Sc2Mg2Te5 (P-1) by DFT-r2SCAN → formation enthalpy -1.23 eV/atom
LaMnHfO5 (P21) by r²SCAN+U → total magnetic moment per atom 0.00 μB/atom
VInO4 (I4_1/a) by DFT-r2SCAN → average volume per atom 10.9 Å³ per atom; vs measured: VInO4 (Cmcm): volume = 13.53 Å³/atom (diffraction)
Zr3InN5 (C2/m) by DFT-r2SCAN → average volume per atom 13.6 Å³ per atom
IrSr3O5 (Pnnm) by DFT-r2SCAN → average volume per atom 14.6 Å³ per atom
CuBa2Te3 (Cmcm) by DFT-r2SCAN → formation enthalpy -1.40 eV/atom
FeMn2V3 (P-3m1), temperature: 300 by Boltzmann equation in r²SCAN (remark: without scattering by electrons or spins; metallic, and in good metals electrons carry most of the heat; the lattice part leaves out scattering by electrons, so may be too high) → directionally averaged lattice thermal conductivity κL at room temperature from the r2SCAN phonon BTE 72.93 W m⁻¹ K⁻¹, lattice thermal conductivity along the least conductive direction at room temperature (BTE, r2SCAN) 71.89 W m⁻¹ K⁻¹, highest-to-lowest directional ratio of lattice thermal conductivity κl at room temperature obtained by solving the BTE with r2SCAN force constants 1.04
Mg3N2 (R-3c), no spin by DFT-r2SCAN → mass density 2.80 g/cm^3, cohesive energy Ec 3.81 eV/atom; vs measured: Mg3N2 (Ia-3): density = 2.71 g/cm³ (specific gravity), cohesive energy = 442.96 kcal/mol (enthalpy of atomisation at 298.15 K)
NbAs2 (C2/m), compare: mixture by RPBE → volume calculated with the RPBE functional 18.72 Å³ per atom, ΔEf (RPBE) -0.456 eV/atom; vs measured: volume = 18.01 Å³/atom (295 K, diffraction)
PtLa2Ge2 (I4_1/amd) by DFT-PBEsol → mass density 8.56 g/cm^3, DOS at the Fermi level 0.65 per eV per atom
Al5Mo3Ti2 (C2/m) by DFT-r2SCAN → mass density 5.61 g/cm^3, energy relative to competing phases 46 meV per atom, cohesive energy Ec 4.76 eV/atom, DOS at the Fermi level 0.43 per eV per atom
CuIrO2 (R-3m) by DFT-r2SCAN → mass density 9.78 g/cm^3, energy relative to competing phases 179 meV per atom, cohesive energy Ec 4.74 eV/atom